DFT results

Formula; Space group; Case; Method; Remark; Result; observed
trigonal Ag7Au2; P-31m; -; r²SCAN; -; volume 17 Å³/atom; -
trigonal Er2O2Se; P-3m1; -; HSE06; 4f levels left out; computed band gap 3.1 eV; -
orthorhombic Cs3PS4; Pnma; -; HSE06; -; computed band gap 4.0 eV; -
hexagonal Ba2RhZn; P6_3/mmc; -; r2SCAN+rVV10; the magnetic order is undecided; "largest atomic moment 0.04 μB; magnetisation 0.05 T; size of the spin polarisation at Fermi level 12 %"; -
hexagonal MgMoN2; P-6m2; -; r²SCAN; -; bulk modulus 260 GPa; -
cubic RhPd3ZnIn3; Fd-3m; -; r2SCAN+rVV10; -; net moment 0.0 μB/atom; -
rhombohedral Cd2AlTaO6; R-3; -; r²SCAN; -; energy of formation -2.4 eV/atom; -
(0 1 0) triclinic NaLi3WO5 surface; P-1; -; r²SCAN; -; ionization energy 4.6 eV; -
monoclinic TaOBr3; C2/m; zirconium on the tantalum site; r2SCAN+rVV10, against HSE06's band edges; -; "dopant acceptor level above the valence-band top 0.72 eV; defect's deepest level, from the nearer band edge 0.72 eV"; -
(1 1 0) orthorhombic BaAl3 surface; Cmcm; -; r²SCAN; -; surface energy 0.7 J/m2; -
(0001) trigonal Ta9Sn3N4 surface; P-31m; -; PBEsol; -; work function 4.7 eV; -
(1 1 0) monoclinic NaGeSiN3 surface; Cc; -; band alignment in G0W0 (on r2SCAN's bands); -; "ionisation energy by G0W0 at the most stable face 6.04 eV; electron affinity by G0W0 at the most stable face 0.52 eV"; -
Fe2NiSi; F-43m; -; r²SCAN; -; "largest atomic moment 2.90 μB; magnetisation 1.42 T; size of the spin polarisation at Fermi level 20 %"; saturation moment per atom = 1.025 μB (inverse Heusler, Hg2CuTi type, SQUID magnetometry)
orthorhombic MgGaAlON2; Cmc2_1; -; r²SCAN; -; bulk modulus 162 GPa; -
rhombohedral Ta2VSnC2S2; R-3m; -; r²SCAN; -; volume 15 Å³/atom; -
(1 0 0) cubic WSi surface; P2_13; -; r²SCAN; -; surface energy 2.5 J/m2; -
La3Bi5O8I4Cl4; Pmm2; -; r2SCAN+rVV10; -; energy of formation -2.1 eV/atom; -
triclinic Sc2TaNb20S40; P-1; -; r²SCAN; the magnetic order is undecided; net moment 0.0 μB/atom; -
trigonal Ba2BiAlO6; P-3m1; -; r²SCAN; -; computed band gap 1.2 eV; -
hexagonal Rb2Ba2Ni3O9; P-6m2; -; r2SCAN+U; -; energy of formation -1.6 eV/atom; -
(11-20) rhombohedral Pb10Ir6O27 surface; R3m; -; r²SCAN; -; work function 5.1 eV; -
hexagonal Ag3F; P6_3/mcm; -; r2SCAN+D3; -; "density 9.23 g/cm³; energy above competing phases 116 meV/atom; states at Fermi level 0.16 per eV per atom"; -
tetragonal CoCr2O6; P4_2/mnm; -; r²SCAN; -; net moment 0.3 μB/atom; -
Ba2P2S6; P21/c; (110) surface; r2SCAN+rVV10; -; surface energy 0.3 J/m2; -
orthorhombic Li13Zn11N12; Pmm2; -; r²SCAN; -; energy of formation -0.4 eV/atom; -
KSc2AsS2; P-3m1; -; r2SCAN+rVV10; -; net moment 0.0 μB/atom; -
Ba3SiO5; I4/mcm; face: (0 0 1); r2SCAN+rVV10; -; share of the equilibrium shape on {001} 0.0 %; -
orthorhombic LuGe2; Cmcm; -; r²SCAN; -; net moment 0.0 μB/atom; -
CaNiP2O7; P21/c; -; r2SCAN+U; -; "shear modulus 45 GPa; Young's modulus 113 GPa"; -
SrCaFe2O5; P212121; face: (0 0 1); r²SCAN; -; "overpotential of oxygen evolution 0.57 V; free energy of the step from OH to O 1.62 eV; free energy of adsorbed OH -0.24 eV"; -
orthorhombic Li2MgBr4; Fmmm; -; r2SCAN+rVV10; -; bulk modulus 27 GPa; -
Mn4GeP; Pnma; (103) surface; r²SCAN; -; surface energy 1.5 J/m2; -